DFT results

formula & symmetry & system & method & remark & top optical phonon [cm-1] & experiment \\
\hline
ordered ZnSe$_{0.5}$Te$_{0.5}$ & P3m1, trigonal & external pressure of 8 GPa & PBEsol & without LO-TO splitting & 256 & - \\
Al$_{4}$P$_{2}$AsSb & Pmm2, orthorhombic & +1% [010] uniaxial strain & PBEsol & without LO-TO splitting & 398 & - \\
TiSiC2 & P63mc & - & MACE-MPA-0 (machine-learned potential) & without LO-TO splitting & 635 & - \\
Sb4Se3Te3 & P-1 & - & PET-OMat-S+D3(BJ) (machine-learned potential) & without LO-TO splitting & 182 & - \\
Zr$_{3}$Si$_{3}$N$_{8}$ & P$\bar{6}$, hexagonal & same cell size and shape as Ti$_{3}$Si$_{3}$N$_{8}$ & PBE & without LO-TO splitting & 995 & - \\
WMoS$_{3}$Te & P3m1, trigonal & biaxially strained by +3% in the (0001) plane & PBE+D3(BJ) & without LO-TO splitting & 433 & - \\
cadmium(II) bromide (CdBr$_{2}$) & - & free-standing 2D crystal & PBEsol+D3 & without LO-TO splitting & 193 & - \\
CaGa$_{2}$P$_{2}$ & P6$_{3}$/mmc, hexagonal & - & CHGNet 0.3.0 (machine-learned potential) & without LO-TO splitting & 208 & - \\
AlB2-type zirconium diboride & - & - & r2SCAN & without LO-TO splitting & 772 & - \\
zincblende boron arsenide & - & - & PBEsol & without LO-TO splitting & 691 & highest zone-centre phonon 698 cm⁻¹ (zinc blende, single crystal, 294 K, Raman spectroscopy) \\
CdZnSeTe & R3m, rhombohedral & biaxially strained by -2.4% in the (10$\bar{1}$0) plane & PBE & without LO-TO splitting & 207 & - \\
YSc$_{3}$Al$_{3}$N$_{7}$ & I4mm, tetragonal & - & MACE-MPA-0 (machine-learned potential) & without LO-TO splitting & 786 & - \\
α-quartz germania & - & - & PBEsol & without LO-TO splitting & 903 & highest zone-centre phonon 960 cm⁻¹ (Raman) \\
PtNiAl$_{2}$ & P4/mmm, tetragonal & shear strain of +1.12% between the [010] and [001] directions & CHGNet 0.3.0 (machine-learned potential) & without LO-TO splitting & 329 & - \\
D019 Ti$_{3}$Ga & - & biaxially strained by -0.75% in the (0001) plane & PET-OMat-S (machine-learned potential) & without LO-TO splitting & 278 & - \\
1T-hafnium diselenide & - & biaxially strained by -0.5% in the (0001) plane & PBE+D3(BJ) & without LO-TO splitting & 223 & - \\